When WMo2O8 (space group P-3m1) is calculated with r2SCAN+rVV10, the lattice constant a is 5.652 Å, the lattice constant c is 5.989 Å, the density is 5.049 g/cm³, the mean distance to the nearest neighbour is 1.791 Å and the mean spacing of the layers is 5.989 Å.

When cubic TaSi (space group P213) is calculated with DFT (r2SCAN), the lattice constant a is 5.019 Å, the density is 10.98 g/cm³, the mean distance to the nearest neighbour is 2.544 Å and the shortest distance between two atoms is 2.544 Å.

When Si_N (site 4 of 5) in monoclinic ordered Sc0.2Al0.8N (space group Cm) (1 in 15) is calculated with DFT (r2SCAN), the lattice constant a is 10.46 Å, the lattice constant b is 3.220 Å, the lattice constant c is 7.979 Å, the mean distance from the doped site to its 4 nearest neighbours is 2.354 Å and the change in volume per atom is 5.269 %.

We ran hybrid DFT (HSE06) on Cs_K in cubic potassium tantalate (25% Cs) and found that its lattice constant a is 4.016 Å, its mean distance from the doped site to its 12 nearest neighbours is 2.872 Å and its change in volume per atom is 2.132 %.

When Nb substituting for Ti in Mg2TiO4 (space group Pbam) (1 in 4) is calculated with DFT (r2SCAN), the lattice constant a is 5.113 Å, the lattice constant b is 9.633 Å, the lattice constant c is 2.950 Å, the mean distance from the doped site to its 6 nearest neighbours is 2.009 Å and the change in volume per atom is 1.848 %.

When Cl_F in tetragonal BiLiF4 (space group I41/a) (1 in 16) is calculated with hybrid DFT (HSE06), the lattice constant a is 5.372 Å, the lattice constant c is 11.39 Å, the mean distance from the doped site to its nearest neighbour is 2.447 Å and the change in volume per atom is 4.461 %.

We ran DFT (r2SCAN) on A15 niobium-germanium and found that its lattice constant a is 5.145 Å, its density is 8.569 g/cm³, its mean distance to the nearest neighbour is 2.648 Å and its mean distance from Ge to its 12 nearest neighbours is 2.876 Å. Experimentally, it has a = 5.195 Å (A15, neutron irradiated to 6.5e19 n/cm2, mostly amorphized, X-ray diffraction) and a density of 8.47 g/cm³ (β-W type, X-ray density).

When Ta5Mn4Fe (space group P4/mmm) is calculated with DFT (PBEsol), the lattice constant a is 3.028 Å, the lattice constant c is 15.09 Å, the density is 14.16 g/cm³, the mean distance to the nearest neighbour is 2.614 Å and the shortest distance between two atoms is 2.608 Å.

We ran r2SCAN+D3(BJ) on orthorhombic TiClI2 (space group Ama2) and found that its lattice constant a is 6.400 Å, its lattice constant b is 7.018 Å and its lattice constant c is 11.95 Å.

We ran r2SCAN+rVV10 on TaWMo2S8 (space group Pm) and found that its lattice constant a is 5.576 Å, its lattice constant b is 3.221 Å and its lattice constant c is 12.34 Å.

We ran DFT (r2SCAN) on Ga5P2AsSb2 (space group C2) and found that its lattice constant a is 5.766 Å, its lattice constant b is 28.83 Å and its lattice constant c is 4.076 Å.

When hexagonal Al3Zn4 (space group P63/m) is calculated with DFT (r2SCAN), the lattice constant a is 7.316 Å, the lattice constant c is 4.609 Å, the density is 5.324 g/cm³, the mean distance to the nearest neighbour is 2.723 Å and the shortest distance between two atoms is 2.718 Å.

When Al substituting for Si in Sn3Ge8Si (space group P3m1) (1 in 4) is calculated with DFT (r2SCAN), the lattice constant a is 4.141 Å, the lattice constant c is 20.66 Å, the mean distance from the doped site to its 4 nearest neighbours is 2.499 Å and the change in volume per atom is 0.133 %.

We ran DFT (r2SCAN) on Mn_Al (6-fold site) in delta-Ni2Al3 (1 in 18) and found that its lattice constant a is 4.009 Å, its lattice constant c is 4.877 Å, its mean distance from the doped site to its 6 nearest neighbours is 2.449 Å and its change in volume per atom is 0.460 %.

When Sn_Mg in tetragonal Pd9WMg2 (space group P4/mmm) (1 in 8) is calculated with DFT (r2SCAN), the lattice constant a is 3.909 Å, the lattice constant c is 11.91 Å, the mean distance from the doped site to its 12 nearest neighbours is 2.819 Å and the change in volume per atom is 0.461 %.

We ran DFT (r2SCAN) on Ta5Nb7 (space group Cmmm) and found that its lattice constant a is 6.618 Å, its lattice constant b is 19.78 Å and its lattice constant c is 3.304 Å.

We ran DFT (r2SCAN) on I_Te in orthorhombic Pb4S2SeTe (space group Pmm2) (1 in 4) and found that its lattice constant a is 4.342 Å, its lattice constant b is 6.219 Å, its lattice constant c is 8.848 Å, its mean distance from the doped site to its 6 nearest neighbours is 3.307 Å and its change in volume per atom is 0.468 %.

We ran DFT (r2SCAN) on Hf2Ni3Cu4 (space group C2/m) and found that its lattice constant a is 4.736 Å, its lattice constant b is 8.166 Å and its lattice constant c is 6.287 Å.

When tetragonal HgCs2F4 (space group I4/mmm) is calculated with hybrid DFT (HSE06), the lattice constant a is 4.689 Å, the lattice constant c is 14.57 Å, the density is 5.623 g/cm³, the mean distance to the nearest neighbour is 2.474 Å and the shortest distance between two atoms is 2.245 Å. Measurements on it find a = 4.625 Å (single crystal, single-crystal diffraction).

We ran DFT (r2SCAN) on tetragonal PdFe3Ti4 (space group P4/mmm) (remark: doubtful) and found that its lattice constant a is 4.285 Å and its lattice constant c is 6.119 Å.

When cubic Rh3Ti (space group Pm-3m) is calculated with DFT (r2SCAN), the lattice constant a is 3.825 Å. Measurements on it find a = 3.845 Å (AuCu3 type).

When rhombohedral Cr3Cu2AsS8 (space group R-3m) is calculated with DFT (r2SCAN), the lattice constant a is 6.962 Å and the lattice constant c is 17.36 Å.

We ran DFT (r2SCAN) on P_O in trigonal lithium niobate (1 in 24) and found that its lattice constant a is 5.207 Å, its lattice constant c is 14.06 Å, its mean distance from the doped site to its 4 nearest neighbours is 2.435 Å and its change in volume per atom is 4.465 %.

We ran DFT (r2SCAN) on O_N (site 2 of 6) in trigonal MoW4TaN6 (space group P3m1) (1 in 24) and found that its lattice constant a is 2.942 Å, its lattice constant c is 19.04 Å, its mean distance from the doped site to its 4 nearest neighbours is 2.129 Å and its change in volume per atom is -0.085 %.

We ran DFT (r2SCAN) on monoclinic Ni2PtFe3Mn2 (space group Pm) and found that its lattice constant a is 4.432 Å, its lattice constant b is 2.722 Å and its lattice constant c is 8.775 Å.

We ran hybrid DFT (HSE06) on monoclinic In2Sr3As4 (space group C2/m) and found that its lattice constant a is 14.77 Å, its lattice constant b is 4.377 Å, its lattice constant c is 11.32 Å, its density is 4.729 g/cm³, its mean distance to the nearest neighbour is 2.777 Å and its β of the conventional cell is 130.5 °.

We ran DFT (r2SCAN) on Ti substituting for V (9-fold site) in V3Al (space group P4/mmm) (1 in 24) and found that its lattice constant a is 3.073 Å, its lattice constant c is 5.870 Å, its mean distance from the doped site to its 9 nearest neighbours is 2.676 Å and its change in volume per atom is 0.805 %.

We ran DFT (PBEsol) on triclinic ordered Sb2S1.5Te1.5 (space group P1) and found that its lattice constant a is 7.125 Å, its lattice constant b is 7.287 Å and its lattice constant c is 8.227 Å.

When triclinic Sc2GeTe4 (space group P-1) is calculated with DFT (r2SCAN), the lattice constant a is 4.165 Å, the lattice constant b is 7.251 Å, the lattice constant c is 8.039 Å, the density is 5.312 g/cm³, the mean distance to the nearest neighbour is 2.917 Å and the shortest distance between two atoms is 2.878 Å.

When Ca_Ga (site 2 of 2) in monoclinic Ga4SrO7 (space group C2/c) (1 in 8) is calculated with hybrid DFT (HSE06), the lattice constant a is 13.72 Å, the lattice constant b is 9.452 Å, the lattice constant c is 5.760 Å, the mean distance from the doped site to its 4 nearest neighbours is 2.206 Å and the change in volume per atom is 4.723 %.

When Pb3Sn3S4Te2 (space group Cm) is calculated with DFT (PBEsol), the lattice constant a is 7.359 Å, the lattice constant b is 4.248 Å, the lattice constant c is 20.72 Å, the density is 6.980 g/cm³, the mean distance to the nearest neighbour is 2.936 Å and the mean distance from Te to its 6 nearest neighbours is 3.132 Å.

When Ti_Zr (site 1 of 3) in trigonal Sn2Zr3HfN2 (space group P3m1) (1 in 12) is calculated with DFT (r2SCAN), the lattice constant a is 3.285 Å, the lattice constant c is 14.56 Å, the mean distance from the doped site to its 3 nearest neighbours is 2.127 Å and the change in volume per atom is -0.949 %.